DFT results

orthorhombic PbO (#64) / DFT-LDA / computed smallest direct gap: 1.758 eV [measured: PbO (P4/nmm): smallest direct gap = 2.84 eV (300 K, optical absorption)]
cubic Fe4C (#221), on the lattice of Fe4N / GGA-PBEsol / mean distance to the nearest neighbour: 2.003 Å / mean distance from the C site to its 6 nearest neighbours: 1.850 Å
hexagonal BAs (#187) / rev-vdW-DF2 / shear modulus (Hill average): 38.77 GPa / Young's modulus (Hill average): 95.78 GPa / elastic constant C11: 335.5 GPa / elastic constant C12: 97.77 GPa / elastic constant C13: -0.17 GPa [measured: BAs (cubic, F-43m): shear modulus = 128 GPa, Young's modulus = 388 GPa (single crystal)]
lithium niobite (LiNbO2), +1% biaxial strain in the (0001) plane / GW (G0W0@PBEsol) / computed smallest direct gap: 2.352 eV
trigonal NbSiC2 (#156), P3m1 order with 38% unlike pairs / WC / density of states within about 0.4 eV of the Fermi level: 0.399 states/eV per atom
rhombohedral SnCdSeTe (#160), on the lattice of SnGeSeTe / rVV10 / density of states within about 0.2 eV of the Fermi level: 0.143 states/eV per atom / mean Fermi velocity: 4.814 10⁵ m/s
tetragonal CaMnBi2 (#129) / GGA-PBE (remark: not the ground state) / magnetic moment: 0.92 μB/atom
PbTiO3 (Imma) / GGA-PBE (remark: doubtful) / hole mass (harmonic mean over directions): 0.466 m_e
BaSrHfSnO6 (Pmmm), +0.8% uniaxial strain along [010] / PET-OMAD-S (machine-learned potential) / energy relative to the unstrained cell: 0.631 meV/atom / uniaxial stress, positive in tension: 1.834 GPa
trigonal Lu2Ge2O5 (#164), at 6 GPa / HSE06@PBE / computed band gap: 1.43 eV
wurtzite CdTe / GGA-PBEsol / shear modulus (Hill average): 13.81 GPa / Young's modulus (Hill average): 37.32 GPa / elastic constant C11: 61.11 GPa / elastic constant C12: 35.06 GPa / elastic constant C13: 28.35 GPa [measured: CdTe (F-43m): shear modulus = 14.2 GPa, Young's modulus = 37.3 GPa]
rock-salt TiN (Fm-3m) / GGA-PBE / bulk modulus: 279 GPa [measured: bulk modulus = 292 GPa]
cubic TiAs (#225) / GGA-PBE / density of states within about 0.2 eV of the Fermi level: 0.791 states/eV per atom / mean Fermi velocity: 4.319 10⁵ m/s / shear modulus (Hill average): 61.22 GPa / Young's modulus (Hill average): 156.3 GPa / energy relative to the P63/mmc structure: 99.94 meV/atom / Poisson's ratio (Hill average): 0.276
tetragonal ordered Sr0.5Ca0.5RuO3 (#121) / GGA-PBE / lattice constant a: 5.489 Å / lattice constant c: 7.995 Å / density: 5.871 g/cm³ / mean distance to the nearest neighbour: 2.095 Å
tetragonal ordered HfGe0.5Si0.5O4 (#119) / B3LYP / computed smallest direct gap: 7.165 eV
monoclinic HfNb3S8 (#10) / r²SCAN (remark: doubtful: it includes the strain energy of another functional's geometry) / energy relative to the P-3m1 order: 0.041 meV/atom